Simulation summary

As2 La4 P1 Se1 [P2/m] by r2SCAN+rVV10 => atomic volume 28.6 Å^3/atom
MnCuSb2 [Amm2] by r²SCAN => atomic volume 19.5 Å^3/atom
Ba1 Cu9 Ge4 [I4/mcm] by r²SCAN => atomic volume 14.7 Å^3/atom [measured: volume = 14.91 Å³/atom (diffraction)]
Ag6 Au1 Sb1 [P4/mmm] by r²SCAN => atomic volume 18.3 Å^3/atom
Ba1 Ga5 Rh2 [Immm] by r²SCAN => atomic volume 19.8 Å^3/atom
Co3 Ga1 Zr3 [Cmcm] by r²SCAN => atomic volume 15.8 Å^3/atom
Br8 Cs3 Li2 Pu1 [P$\bar{3}$m1] by r2SCAN+U => atomic volume 38.6 Å^3/atom
Ni2 Pd2 Zn3 [R$\bar{3}$m] by r²SCAN => atomic volume 12.8 Å^3/atom
Pu2 S4 U1 [Pbam] by r²SCAN => atomic volume 24.6 Å^3/atom
Pt1 Se2 [Cmcm] by r²SCAN => atomic volume 20.2 Å^3/atom [measured: Pt1 Se2 (P-3m1): volume = 20.18 Å³/atom (diffraction)]
Ag1 Br6 Ce1 Cs2 [Fm$\bar{3}$m] by r2SCAN+U => atomic volume 37.7 Å^3/atom
BaCa2Sb2 [P-3m1] by r2SCAN+rVV10 => atomic volume 38.5 Å^3/atom